Simulation summary

- PbSi<sub>7</sub>C<sub>8</sub> [Pm, No. 6]: DFT-r2SCAN static k value 11.1
- Li3N [P6/mmm], +1% biaxial strain in the (0001) plane: DFT-r2SCAN static k value 10.2; vs lab value: unstrained Li3N (P6/mmm): static permittivity 6 (along c, infrared reflectivity)
- Al<sub>3</sub>As<sub>2</sub>Sb [I-4m2, No. 119], +1% biaxial strain in the (001) plane: DFT-r2SCAN static k value 11.0
- K<sub>2</sub>ClBr [R-3m, No. 166]: DFT-PBEsol static k value 5.2
- thallium tantalum selenide [I-43m, No. 217]: DFT-PBE static k value 21.3
- tetragonal zinc fluoride: DFT-PBEsol static k value 7.8
- rhombohedral BTO, +2% uniaxial strain along [0001]: DFT-PBE static k value 26.5; vs lab value: unstrained BaTiO3 (trigonal, R3m): static permittivity 500 (173 to 203 K, approximate, below 1e8 Hz)
- LuRbS<sub>2</sub> [R-3m, No. 166]: DFT-PBE static k value 12.4
- B2 rubidium iodide, on the lattice of KI: DFT-PBEsol static k value 6.6; vs lab value: unstrained RbI (NaCl structure, Fm-3m): static permittivity 4.83 (289 K, at 1 MHz)
- Cs2ThF6 [P-62m]: DFT-PBEsol static k value 9.2
- 6H-ZnS [P63mc], -3% uniaxial strain along [0001]: DFT-PBE static k value 9.2; vs lab value: unstrained ZnS (zincblende, F-43m): static permittivity 7.9 (at 400 MHz)
- Mg3HgO4 [Cmmm], -0.75% biaxial strain in the (100) plane: DFT-PBE (remark: doubtful) static k value 22.8